Calculated properties

We ran r²SCAN+rVV10 on HfPtSe6Te (Pm) and found that its density ρ is 7.16 g/cc, its energy relative to competing phases is 24 meV/atom and its energy of cohesion is 4.15 eV per atom.

When Mg3N3Sc (R-3m) is calculated with r2SCAN, the density ρ is 3.14 g/cc, the energy relative to competing phases is 93 meV/atom and the energy of cohesion is 4.55 eV per atom.

We ran r2SCAN on NbSrTe5W (P1) (remark: the magnetic order is undecided) and found that its max. atomic moment is 0.63 μ_B, its magnetization is 0.00 T, its abs((N_↑ − N_↓)/(N_↑ + N_↓)) at E_F is 0.00 % and its energy by which FM order is favored over the best competing order is -2 meV per magnetic atom.

When Au5BO4 (P21/c) is calculated with r2SCAN, the formation energy is -0.63 eV per atom.

We ran PBEsol on GeMn3Si2Ti3 (P-62m) and found that its shear modulus is 118 GPa and its elastic modulus (E) is 296 GPa.

When As3Mn7 (P4/nmm) is calculated with r²SCAN+rVV10, the volume per atom is 14.9 Å^3/atom.

We ran r2SCAN on PbSi6 (R-3m) and found that its formation energy is 0.16 eV per atom.

When AgGeIO6 (P312) is calculated with r²SCAN+rVV10, the net magnetization is 0.00 Bohr magnetons per atom.

We ran r²SCAN+U on O6Ru2Ti (P42/mnm) and found that its formation energy is -1.79 eV per atom.

We ran derived from r²SCAN and from the RPA on formation and cohesion (on r²SCAN's orbitals) on AlCu2GaS4 (I-4) and found that its absolute deviation of the functional's formation energy E_f from the RPA value is 0.05 eV per atom.

Experimentally, ISbSe (Pnma) has a band gap of 1.71 eV. When ISbSe (Pnma) is calculated with HSE06, the calculated bandgap energy is 1.99 eV.

We ran r2SCAN on CaN5Nb2Ti (Cmcm) and found that its volume per atom is 11.4 Å^3/atom.